DFT results

Formula; Symmetry; Case; expt.; Theory; Remark; Result
MoSe4W; -; atomically thin sheet, on the lattice of WMoS4; -; WC; -; calculated Eg 1.4 eV
hexagonal AgLaO2; P-6m2; -4.5% biaxial strain in the (0001) plane, other dimensions held; -; DFT-PBEsol; -; "total DOS at the Fermi energy 0.045 states/eV per atom; total energy per atom referenced to zero strain 58.81 meV per atom; mean in-plane stress (negative in compression) -13.59 GPa"
tetragonal trimolybdenum phosphide (Mo3P); I-42m; +0.5% biaxial strain in the (001) plane; unstrained Mo3P (I-42m): volume = 14.46 Å³/atom (173 K, diffraction); DFT-PBE; -; V/N 15 Å^3/atom
hexagonal cadmium telluride; -; -; -; PET-OMat-S (machine-learned potential); -; lowest zone-centre optic mode frequency (negative when imaginary) 28.05 cm-1
LaSnPb2; P4/mmm; -; -; PET-MAD-S 1.6 (machine-learned potential); -; ΔEf -0.6 eV/atom
γ′-Fe3NPd; -; -; a = 3.866 Å (perovskite-like, M on 1a corner site); DFT-PBEsol; -; "unit cell dimension a 3.799 Å; ρ 8.719 g/cc; average nearest-neighbor distance ⟨dNN⟩ 2.057 Å"
monoclinic Mo3Ta; P2/m; -; -; AM05; -; V/N 16 Å^3/atom
MgZnO2; Pmmn; -; -; DFT-PBEsol; without LO-TO splitting; highest-frequency Γ mode without LO–TO splitting 527 cm-1
monoclinic AlMg; P2/m; +1% uniaxial strain along [001]; -; DFT-PBEsol; -; "maximum first-shell bond length around magnesium 3.511 Å; average transverse strain -0.255 %"
In2TeSe; -; sheet; -; HSE06@PBE; doubtful; valence band maximum below the vacuum level 5.8 eV
BrCsI2Sn perovskite; P4/mmm; +2% uniaxial strain along [100]; -; PET-OMat-S (machine-learned potential); -; V/N 48 Å^3/atom
trigonal N3Sc2Y; P-3m1; -; -; DFT (r2SCAN); doubtful; total (electronic + ionic) dielectric constant 60
monoclinic CdMg2O4Zn; C2/m; -2% biaxial strain in the (100) plane; -; DFT-PBEsol; -; calculated direct gap Eg,dir 1.326 eV
monoclinic AgO12Te3V; P2; -; -; PBE+U; -; magnetic moment per atom 0.0 Bohr magnetons per atom
cubic BiF6HgK2; Fm-3m; on the lattice of Rb2HgBiF6; -; optB88-vdW; -; total DOS at the Fermi energy 0.331 states/eV per atom
CuPt-ordered InGaP2; R3m; +1.5% uniaxial strain along [0001], other dimensions held; unstrained Ga0.5In0.5P (CuPt-ordered, R3m): band gap = 1.85 eV (298 K, ordered alloy, smallest gap observed); HSE06@PBE; -; calculated Eg 1.4 eV
rhombohedral Co3Li4MnO8; R-3m; -2% biaxial strain in the (0001) plane; -; DFT-PBEsol; -; magnetic moment per atom 0.1 Bohr magnetons per atom
hexagonal indium nitride (InN); P63/mmc; -; InN (P63mc): volume = 15.39 Å³/atom (diffraction); PET-MAD-S 1.6 (machine-learned potential); -; V/N 13 Å^3/atom
cubic H3MgTl; Pm-3m; -; -; DFT-PBE; -; "directionally averaged hole effective mass (harmonic mean) 0.411 m0; G_Hill 28.48 GPa; VRH-averaged elastic modulus E 68.72 GPa; C11 66.09 GPa; C12 25.46 GPa"
monoclinic CoNiSi4; C2/m; -3% biaxial strain in the (010) plane; -; DFT-PBE; -; "unit cell dimension a 12.24 Å; b 3.890 Å; lattice constant c 6.398 Å; ρ 5.094 g/cc; average nearest-neighbor distance ⟨dNN⟩ 2.269 Å; shortest Si–neighbor distance in the first coordination shell 2.250 Å"
HfS6Ti; -; atomically thin sheet, -1% biaxial strain in its plane; -; hybrid DFT (HSE06); doubtful; E_vac − E_CBM 4.9 eV
hexagonal yttrium scandate (YScO3); P63/mmc; +0.8% uniaxial strain along [1-100]; -; hybrid DFT (HSE06); -; calculated direct gap Eg,dir 4.892 eV
trigonal CdHgSeTe; P3m1; -; -; HSEsol; -; calculated direct gap Eg,dir 0.198 eV
trigonal lanthanum lutetium oxide (LaLuO3); P3m1; -1% uniaxial strain along [0001]; unstrained LaLuO3 (perovskite, Pnma): static permittivity = 22 (single crystal); DFT-PBEsol; -; total (electronic + ionic) dielectric constant 21
La5Pb3C; P63/mcm; -; -; PET-OMat-S (machine-learned potential); -; ΔEf -0.5 eV/atom
monoclinic La2PbS6Sn; P21/c; -; -; PET-OMat-S (machine-learned potential); -; ΔEf -1.2 eV/atom
orthorhombic AsBInP; Pmn21; -; -; DFT-PBEsol; -; ΔEf 0.0 eV/atom
tetragonal CuNaS; P4/nmm; -; -; PET-OMat-S (machine-learned potential); -; V/N 17 Å^3/atom
orthorhombic F10HfSr3; Pmmm; -; -; HSE06@PBE; -; calculated Eg 7.7 eV
Mn2Sb; P4/nmm; spins ferromagnetic; Mn2Sb (P4/nmm): volume = 18.17 Å³/atom (diffraction); DFT-PBEsol; -; V/N 15 Å^3/atom
tetragonal MgSe2Sr; P4/mmm; -; -; r²SCAN+rVV10; -; calculated direct gap Eg,dir 1.544 eV
Nb3IrSi4; Pm; -; -; DFT (LDA); -; calculated Eg 0.0 eV